DFT-PBEsol run on Cd3SSe2 (P-3m1, #164) finished: formation energy = -0.48 eV atom⁻¹
rev-vdW-DF2 run on Al2B2N3As (Pmm2, #25) finished: density of states within about 0.2 eV of the Fermi energy = 0.228 states/eV per atom
DFT (LDA) run on magnesium zinc oxide (MgZn2O3) (Cmc2_1, #36) finished: orientationally averaged effective hole mass (harmonic average) = 0.845 m₀
PET-OMat-S (machine-learned potential) run on tin silicide (SnSi3) (P-4m2, #115), at the lattice parameters of GeSi3 finished: Voigt–Reuss–Hill shear modulus = 39.59 GPa, E_Hill = 106.4 GPa, elastic stiffness c11 = 174.0 GPa, elastic stiffness c12 = 73.27 GPa, elastic stiffness c13 = 94.88 GPa, elastic stiffness c33 = 145.8 GPa
r²SCAN+rVV10 run on ReWS2Se2 (P-6m2, #187) finished: volume = 19.0 Å³/atom
DFT-PBE run on thallium vanadium niobium oxide (Tl6VNbO8) (Amm2, #38) (remark: doubtful) finished: orientationally averaged effective hole mass (harmonic average) = 1.904 m₀
DFT-PBEsol run on Zn2Mg6Te7Se (Imm2, #44), -0.75% (001) biaxial strain finished: cell length a = 8.339 angstrom, b lattice parameter = 11.26 angstrom, unit-cell parameter c = 8.473 angstrom, calculated density = 5.213 g/cc, ⟨dNN⟩ = 2.667 angstrom, shortest Mg nearest-neighbour distance = 2.589 angstrom
DFT-PBEsol run on HfZrSiO6 (P2, #3), external pressure of 0.5 GPa finished: longest O–X distance (X = first-shell neighbor) = 1.945 angstrom, volumetric change = -0.603 %
r²SCAN+rVV10 run on intermetallic NiAg (Cmmm, #65) finished: ⟨vF⟩ = 3.803 10⁵ m/s, largest local spin magnetic moment μ_spin = 0.512 μB
DFT-PBEsol run on intermetallic Ag2CuSn (P3m1, #156), external pressure of 6 GPa finished: volume = 16.6 Å³/atom
DFT (LDA) run on yttrium hafnium copper silicide (YHfCu2Si4) (P4mm, #99) finished: calculated VBM–CBM gap = 0.00 eV
DFT-PBEsol run on α-Mn2O3 (Ia-3, #206), -0.75% [001] uniaxial strain finished: volume = 10.3 Å³/atom; vs measured: unstrained Mn2O3 (Ia-3): volume = 10.45 Å³/atom (diffraction)